Simulation summary

DFT-r2SCAN predicts that Ti6InSb [#38] has a magnetic moment of 0.00 μB per atom. DFT-r2SCAN predicts that the (210) surface of Mg3GaN [Pm-3m] has a γ_surf of 1.16 J/m2. r²SCAN+DMFT at 600 K predicts that Ti3WN4 [#221] has a proportion of states on the magnetic ions at the poorer edge of the DMFT band gap, defined as 0 if the gap is absent or set by a broad band of 0.00 %. DFT-r2SCAN gives the (100) surface of SrBiO3 [P21/c] a valence band maximum below the vacuum level of 3.99 eV. DFT-r2SCAN gives SrHfP2 [#166] a D_calc of 5.99 g cm⁻³, an E_hull (compound itself excluded from the hull) of -57 meV per atom, a cohesive energy of the solid of 5.13 eV atom⁻¹ and a DOS at the Fermi level of 0.09 per eV per atom. HSE06, with r²SCAN's spin-orbit correction predicts that La3CuSiS7 [#173] has a calculated band-gap energy (Eg) in the PV cell of 2.67 eV. r²SCAN+rVV10 gives Bi2Po3 [#166] a magnetic moment of 0.00 μB per atom. DFT-r2SCAN predicts that Ca3Pt4Ge4 [#71] has an average volume per atom of 20.3 Å^3/atom. DFT-r2SCAN predicts that Tl6TeO12 [#148] has an average volume per atom of 13.6 Å^3/atom. When it is measured, the volume is 13.32 Å³/atom (diffraction). DFT-r2SCAN gives Ta3GaSi [#65] a magnetic moment of 0.00 μB per atom. DFT-r2SCAN predicts that MgGaAlS4 [#82] has a magnetic moment of 0.00 μB per atom. the RPA on formation and cohesion (on r²SCAN's orbitals) predicts that FeZn [#123] has an atomisation energy per atom within the random phase approximation (RPA) of 2.73 eV atom⁻¹ and a RPA formation energy of -0.07 eV atom⁻¹. AFQMC on cohesion (against r²SCAN) gives Li2GeN2 [#14] an AFQMC correction to the cohesive energy of 0.09 eV atom⁻¹. DFT-r2SCAN predicts that CaCu2P2 [I4/mmm] has a D_calc of 4.90 g cm⁻³, an E_hull (compound itself excluded from the hull) of 20 meV per atom, a cohesive energy of the solid of 3.99 eV atom⁻¹ and a DOS at the Fermi level of 0.24 per eV per atom. r²SCAN+U gives NbV3O8 [Cm] a ΔHf of -2.62 eV atom⁻¹. DFT-r2SCAN gives ScHf [#187] (remark: the magnetic order is undecided) a largest site-resolved magnetic moment of 0.11 μ_B, a saturation magnetization of 0.05 T, an absolute value of the spin polarization at EF of 1 % and an energy gain of the FM state over the most stable alternative spin configuration of 2 meV per magnetic atom.